DFT results

DFT-PBEsol predicts that the (001) surface of NbAu2 (space group I4/mmm) (12.1 Å film) has an E<sub>vac</sub> − E<sub>F</sub> of 4.50 eV.

DFT-HSE06 predicts that a (1 0 0) slab of Ta<sub>3</sub>Ge<sub>2</sub> (space group P4/mbm) (film 3.4 angstroms in thickness) has an E<sub>vac</sub> − E<sub>F</sub> of 4.35 eV.

rev-vdW-DF2 predicts that a free-standing 2D crystal of InSiS<sub>3</sub> (space group P-31m) (layer number N = 1) has an E<sub>form</sub> of -0.63 eV/atom.

DFT-PBEsol predicts that a neutral Sr vacancy (site 1 of 2) in LiSr<sub>3</sub>Ru<sub>2</sub>O<sub>9</sub> (space group P-3) (45-atom supercell, elemental reference states) has a defect formation energy of 6.68 eV.

r2SCAN+rVV10 predicts that Hf-site Ti in HfCoAl<sub>2</sub> (space group P4/mmm) (substitution level 1/8) (remark: doubtful) has a total spin magnetic moment of the cell of 6.883 Bohr magnetons.

DFT-r2SCAN gives Ca substituting for Mg in Mg3Y3Au2Al (space group P31m) (1 in 9) a D(E) averaged from about 0.4 eV below to about 0.4 eV above E<sub>F</sub> of 0.586 states/eV per atom.

DFT-HSE06 gives Ag4AlGa3S8 (space group C2) a computed energy gap of 2.48 eV.

rVV10 predicts that Cs2BaCd2O4 (space group C2/m) (remark: doubtful) has an orientationally averaged effective hole mass (harmonic average) of 1.896 m₀.

vdW-DF-C09 predicts that a (1 0 1) slab of K<sub>2</sub>MnCl<sub>4</sub>Br<sub>2</sub> (space group I4/mmm) (film 11.3 angstroms in thickness) has a magnetic moment per atom of 0.33 μB/atom.

PET-OMAD-S (machine-learned potential) predicts that a neutral Se-on-Ag antisite (site 1 of 2) in MgAg2TeSe4 (space group Imma) (32-atom cell, from the pure elements) has a defect formation energy of 0.12 eV.

DFT-r2SCAN gives a (11-20) slab of MnFePdNi (space group P3m1) (film 5.1 angstroms in thickness) (remark: doubtful) a surface formation energy of 1.90 J/m².

DFT-HSE06 gives a (11-20) slab of Hf<sub>2</sub>GaN (space group R-3m) (film 7.9 angstroms in thickness) a D(E) averaged from about 0.2 eV below to about 0.2 eV above E<sub>F</sub> of 0.408 states/eV per atom.

DFT-HSE06 gives W<sub>2</sub>Ga<sub>2</sub>Al<sub>7</sub> (space group C2/m) a computed energy gap of 0.00 eV.

DFT-r2SCAN gives a (1 0 0) slab of thallium gallium diselenide (space group I4/mcm) (film 15.9 angstroms in thickness) an average distance from each atom to its closest neighbor of 2.633 Å, a distance between the top and bottom atomic planes of the slab of 14.74 Å and a shortest interatomic distance of 2.411 Å.

r2SCAN+SOC gives BaCuSn (space group C2/m) a D(E) averaged from about 0.2 eV below to about 0.2 eV above E<sub>F</sub> of 0.580 states/eV per atom.

r2SCAN+D4 predicts that Cd substituting for Ga (site 3 of 3) in InGa3Se4 (space group P63mc) (1 in 18) (remark: doubtful) has a total spin magnetic moment of the cell of 0.125 Bohr magnetons and a maximum local spin moment of 0.019 Bohr magnetons.

DFT-HSE06 predicts that ordered Sn<sub>0.25</sub>Si<sub>0.75</sub> (space group P3m1) has a D(E) averaged from about 0.4 eV below to about 0.4 eV above E<sub>F</sub> of 0.038 states/eV per atom.

DFT-HSE06 gives a neutral Ge-on-Ag antisite defect in CaAg<sub>2</sub>GeF<sub>8</sub> (space group Cmmm) (24-atom host supercell) (remark: doubtful: a hybrid seldom loses a moment, so this one has probably kept a false state from its start) a computed maximum gap around the Fermi energy of 2.460 eV, a computed HOMO-LUMO gap of 0.000 eV, a total spin magnetic moment of the cell of 0.000 Bohr magnetons and a maximum local spin moment of 0.000 Bohr magnetons.

MACE-MPA-0 (machine-learned potential) gives the (311) surface of L12 Pt3In (space group Pm-3m) (6.0 Å film) a surface formation energy of 1.60 J/m².

DFT-r2SCAN gives the (010) surface of Mn2B (space group Fddd) (5.3 Å film) (remark: doubtful) an average distance from each atom to its closest neighbor of 2.070 Å, a distance between the top and bottom atomic planes of the slab of 5.172 Å and a shortest interatomic distance of 1.989 Å.

DFT-r2SCAN predicts that a (11-20) slab of 1T-palladium diselenide (film 3.8 angstroms in thickness) has an E<sub>vac</sub> − E<sub>F</sub> of 4.55 eV. Experiment gives PdSe2 (puckered pentagonal layered, Pbca) a work function of 4.88 eV (film, 20 layers, Kelvin probe force microscopy).

EAM (force field) gives Fe<sub>2</sub>Co<sub>5</sub>Pt (space group R3m) a G<sub>VRH</sub> of 48.91 GPa, a Young's modulus E in the Hill approximation of 133.5 GPa, a C<sub>11</sub> of 255.2 GPa, a C<sub>12</sub> of 128.1 GPa, a C<sub>13</sub> of 104.9 GPa and a C<sub>33</sub> of 288.5 GPa.

DFT-r2SCAN gives Zr substituting for La in LaScGeO5 (space group C2/c) (1 in 4) a total spin magnetic moment of the cell of 1 Bohr magnetons and a maximum local spin moment of 0.425 Bohr magnetons.

DFT-r2SCAN predicts that SrAg<sub>2</sub>Zn (space group R-3m) has an a of 4.574 Å and a length of lattice vector c of 16.07 Å.